First-principles data

TiNb2Zn6 in P6/mmm
functional: r2SCAN meta-GGA
bulk modulus (K): 137 GPa

NaSi in C2/c
functional: r2SCAN meta-GGA
bulk modulus (K): 18.4 GPa
observed: bulk modulus = 24 GPa (powder, Murnaghan equation of state)

Ba3Ag2 in R-3
functional: r2SCAN meta-GGA
bulk modulus (K): 15.4 GPa

ZrTeSe4 in P2/m
functional: r2SCAN+rVV10
bulk modulus (K): 26.2 GPa

Sc6NbO12 in R-3
functional: r2SCAN meta-GGA
bulk modulus (K): 156 GPa

Sr4Bi6O19 in I23
functional: r2SCAN meta-GGA
bulk modulus (K): 54.5 GPa

TiSn(PO4)2 in P2_1/m
functional: r2SCAN meta-GGA
bulk modulus (K): 43.2 GPa

carlfriesite (CaTe3O8)
functional: r2SCAN meta-GGA
bulk modulus (K): 58.8 GPa

TiV2 in P6_3/mmc
functional: r2SCAN meta-GGA
bulk modulus (K): 121 GPa

BaCaIr2Si2 in P4mm
functional: r2SCAN+rVV10
bulk modulus (K): 27.1 GPa

Ba5Nb5O14 in P2/m
functional: r2SCAN meta-GGA
bulk modulus (K): 155 GPa

CsGaTe2 in C2/c
functional: r2SCAN+rVV10
bulk modulus (K): 21.3 GPa

monoclinic GeAs in C2/m
functional: r2SCAN+rVV10
bulk modulus (K): 23.4 GPa

W2TeSeS2 in P3m1
functional: r2SCAN+rVV10
bulk modulus (K): 39.5 GPa

Ba8Y3Pt4O18 in Pm-3m
functional: r2SCAN meta-GGA
bulk modulus (K): 108 GPa

ZnC4O4·2H2O in C2/c
functional: r2SCAN meta-GGA
bulk modulus (K): 24.5 GPa